Q: What does LAK give for ZrHf₅N₆ (P6̄m2) (under an applied pressure of 16 GPa)?
A: The V/N is 11 A^3/atom.

Task: estimate the revPBE result for Na2In2GeS6 (Cc) (+2.25% uniaxial strain along [100]) (remark: doubtful).
Answer: directionally averaged hole effective mass (harmonic mean) 1.430 mₑ

Experimentally, unstrained GaAs (F-43m) has a volume of 22.59 Å³/atom (diffraction).
Task: estimate the PBE+D3(BJ) result for gallium arsenide (ε_[111] = -1.5%, uniaxial).
Answer: V/N 23 A^3/atom

Task: estimate the optB86b-vdW result for VNb₃C₂N₂ (R3m) (using the Hf₃VC₂N₂ cell parameters).
Answer: density of states N(E) averaged over approximately EF ± 0.2 eV 0.519 states/eV per atom

Task: estimate the PBE result for B13C2 (R-3m).
Answer: density of states N(E) averaged over approximately EF ± 0.4 eV 0.208 states/eV per atom

Task: estimate the PBEsol result for AuMn (Pm-3m) (remark: not the ground state; doubtful).
Answer: bulk elastic modulus 137 GPa

Task: estimate the PBE result for ruthenium aluminide (Pm3̄m) (using the CoAl cell parameters).
Answer: c44 202.9 GPa, ν (Hill average) 0.305, isotropic aggregate VP 8.171 km s⁻¹, polycrystalline transverse sound velocity 4.329 km s⁻¹ and Debye characteristic temperature from elastic data 636.3 K

As measured, YAlO3 (perovskite, Pnma) has a formation enthalpy of -1813.4 kJ/mol (298 K).
Task: estimate the optB88-vdW result for yttrium orthoaluminate (R3̄c) (R3̄c symmetry prior to optimization).
Answer: E_f -3.7 eV atom⁻¹